DFT results

| formula | space group | system | functional | remark | E_f [eV per atom] | observed |
|---|---|---|---|---|---|---|
| Zr2HfTiSi4 | Pm | 1 + 1 superlattice | r2SCAN | - | -0.89 | - |
| hexagonal AuBiSr | P6_3mc, No. 186 | - | r2SCAN | - | -0.85 | - |
| Mo6RhGa | Pm-3 | - | PBEsol | - | -0.10 | - |
| Mg2C3 | C2/m | - | RPA@r2SCAN | - | 0.08 | Mg2C3 (Pnnm): formation enthalpy 0.166 eV/atom (298 K) |
| tetragonal Co4Si | I4/m, No. 87 | - | PET-OMat-S (machine-learned potential) | - | -0.22 | - |
| MoPt2-type Pt2W | - | - | PET-MAD-S 1.6 (machine-learned potential) | - | -0.35 | - |
| rhombohedral V3WZr2 | R-3m, No. 166 | - | PBEsol | - | -0.03 | - |
| A15 GeTa3 | - | - | PET-MAD-S 1.6 (machine-learned potential) | - | -0.21 | - |
| rhombohedral CoOs3Sc2 | R-3m, No. 166 | - | optB88-vdW | doubtful: it includes the strain energy of another functional's geometry | -0.43 | - |
| HfVTe4 | P-3m1 | 2 + 2 superlattice | rVV10 | - | -0.48 | - |
| cubic Au2Li | Fd-3m, No. 227 | - | rSCAN | doubtful: it includes the strain energy of another functional's geometry | -0.33 | - |
| monoclinic Li2RbSeTeTl | Pm, No. 6 | m/n superlattice, m = 2, n = 2 | r2SCAN | doubtful: it includes the strain energy of another functional's geometry | -1.07 | - |
| trigonal NiSb2Sn | P3m1, No. 156 | - | WC | doubtful: it includes the strain energy of another functional's geometry | 0.14 | - |
| orthorhombic Al3Co4Ga3Pt2 | Pmmm, No. 47 | m/n superlattice, m = 1, n = 1 | SevenNet-0 (machine-learned potential) | doubtful: it relaxed to a cell whose proportions differ from the given one's by over 8% | -0.58 | - |
| monoclinic AlCoFeMnSc2 | P2/m, No. 10 | m/n superlattice, m = 2, n = 2 | r2SCAN | doubtful: it includes the strain energy of another functional's geometry | -0.25 | - |
| Mn4BC | P4/mcc | 1 + 1 superlattice | PBEsol | - | -0.23 | - |
| WCo | Pmma | - | r2SCAN | - | 0.21 | - |
| orthorhombic PdSn | - | - | SOGGA11 | doubtful: it includes the strain energy of another functional's geometry | -0.66 | - |
| orthorhombic CoInNiPdSb | Pmc2_1, No. 26 | m/n superlattice, m = 2, n = 2 | GAM | doubtful: it includes the strain energy of another functional's geometry | -0.08 | - |
| monoclinic AuCl4K | C2/c, No. 15 | - | HSE06 | - | -0.97 | AuCl4K (P21/c): formation enthalpy -609 kJ/mol (isoperibol solution calorimetry) |
| tetragonal GaPtSi | P4/nmm, No. 129 | - | r2SCAN-L | doubtful: it includes the strain energy of another functional's geometry | -0.44 | - |
| tetragonal Au6BaCaGa2 | P4mm, No. 99 | m/n superlattice, m = 2, n = 2 | PBEsol | - | -0.51 | - |
| orthorhombic La3Mg2Sn | Cmmm, No. 65 | - | HSE06 | doubtful: it includes the strain energy of another functional's geometry | -0.43 | - |
| trigonal Cs2I6Mo | P-3m1, No. 164 | - | SCAN | doubtful: it includes the strain energy of another functional's geometry | -1.10 | - |